DFT results

Li2MnNbO4 (Imma), -0.75% biaxial strain in the (010) plane by DFT (PBE) → density of states within about 0.4 eV of the Fermi level 0.202 states/eV per atom, spin polarisation near the Fermi level -25.74 %, largest spin moment on one atom 3.961 μB, energy relative to the unstrained cell 0.741 meV/atom, mean in-plane stress, positive in tension -1.483 GPa
Zr2CN (P-3m1, trigonal) by DFT (r2SCAN) → density of states within about 0.4 eV of the Fermi level 0.222 states/eV per atom
AuCuSn2 (P-31m, trigonal), +2.4% [1-100] uniaxial strain, lateral dimensions fixed by PBE+D3(BJ) → density of states within about 0.4 eV of the Fermi level 0.365 states/eV per atom, energy relative to the unstrained cell 4.344 meV/atom, uniaxial stress, positive in tension 2.607 GPa
Ti8CN3 (C222, orthorhombic), +2.4% (001) biaxial strain by DFT (r2SCAN) → density of states within about 0.4 eV of the Fermi level 0.482 states/eV per atom, energy relative to the unstrained cell 13.50 meV/atom, mean in-plane stress, positive in tension 7.059 GPa
NiAg11Sn3Sb (Pm) by DFT (r2SCAN) → density of states within about 0.4 eV of the Fermi level 0.294 states/eV per atom
Sn3NbS5Se3 (P3m1, trigonal) by rev-vdW-DF2 → density of states within about 0.4 eV of the Fermi level 0.453 states/eV per atom
Zn3SeTe2 (C2/m, monoclinic) by DFT (PBEsol) → density of states within about 0.4 eV of the Fermi level 0.308 states/eV per atom
MnP-type IrSi (Pnma, orthorhombic) by DFT (PBEsol) → density of states within about 0.4 eV of the Fermi level 0.396 states/eV per atom
CdMnSe2 (R-3m, rhombohedral), uniaxial strain ε = +1.5% along [0001] by DFT (PBE) → density of states within about 0.4 eV of the Fermi level 0.156 states/eV per atom, largest spin moment on one atom 4.253 μB, energy relative to the unstrained cell 1.188 meV/atom, uniaxial stress, positive in tension 1.106 GPa
TaW3GeSi7 (Cm, monoclinic) by DFT (PBE) (remark: doubtful: the average over energy may be far from the value at the Fermi level itself, and can even change the other way) → density of states within about 0.4 eV of the Fermi level 0.220 states/eV per atom
beta-Fe2PO5 (I4_1/amd, tetragonal), +2% (001) biaxial strain by DFT (PBEsol) → density of states within about 0.4 eV of the Fermi level 0.330 states/eV per atom, largest spin moment on one atom 3.713 μB, mean in-plane stress, positive in tension 5.693 GPa [measured: unstrained Fe2PO5 (Pnma): ordered moment = 4.22 μB (for Fe, the larger of two iron sites, at 12.1 K)]
LuFe4Al8 (I4/mmm, tetragonal), at 4 GPa by DFT (PBE) → density of states within about 0.4 eV of the Fermi level 0.537 states/eV per atom, spin polarisation near the Fermi level -20.70 %, largest spin moment on one atom 1.278 μB [measured: LuFe4Al8 (I4/mmm) at ambient pressure: ordered moment = 1.3 μB (for Fe)]
HfTaC2 (Cm, monoclinic) by DFT-LDA → density of states within about 0.4 eV of the Fermi level 0.262 states/eV per atom
Ir5Sn7 (I4mm, tetragonal), uniaxial strain ε = +3% along [001] by DFT-LDA (remark: doubtful) → density of states within about 0.4 eV of the Fermi level 0.383 states/eV per atom
Ag3Al3N2F6 (P-4m2), at 8 GPa by DFT (PBEsol) → density of states within about 0.4 eV of the Fermi level 0.175 states/eV per atom
ordered Hf0.2Ti0.8Se2 (P-3m1, trigonal), -1.2% (0001) biaxial strain by optB88-vdW → density of states within about 0.4 eV of the Fermi level 0.274 states/eV per atom, energy relative to the unstrained cell 2.842 meV/atom, mean in-plane stress, positive in tension -1.666 GPa
Cs2AuAsI6 (P4/mmm, tetragonal), P4/mmm ordered phase, 33% dissimilar pairs by PW91 → density of states within about 0.4 eV of the Fermi level 0.208 states/eV per atom
ordered Hf0.5Zr0.5NbO4 (P-4m2, tetragonal), -1.5% (001) biaxial strain by DFT (PBEsol) (remark: doubtful) → density of states within about 0.4 eV of the Fermi level 0.526 states/eV per atom
Nb2S2TeSe (R3m), +0.75% biaxial strain in the (0001) plane by DFT-LDA → density of states within about 0.4 eV of the Fermi level 0.743 states/eV per atom
Nb6CP5 (P2/m, monoclinic) by TPSS → density of states within about 0.4 eV of the Fermi level 0.571 states/eV per atom
spinel MnTi2O4 by DFT (PBEsol) → density of states within about 0.4 eV of the Fermi level 0.538 states/eV per atom, spin polarisation near the Fermi level -32.84 %, largest spin moment on one atom 3.998 μB
ordered Ta0.5Nb0.5WS4 (P1, triclinic), -3% (100) biaxial strain by r2SCAN+D3(BJ) (remark: doubtful: the average over energy may be far from the value at the Fermi level itself, and can even change the other way) → density of states within about 0.4 eV of the Fermi level 0.401 states/eV per atom
TaVS5 (Pmm2, orthorhombic), at 6 GPa by DFT-LDA → density of states within about 0.4 eV of the Fermi level 0.584 states/eV per atom, largest spin moment on one atom 0.000 μB
Ti3AlB2 (P6_3/mmc, hexagonal) by DFT (PBE) → density of states within about 0.4 eV of the Fermi level 0.671 states/eV per atom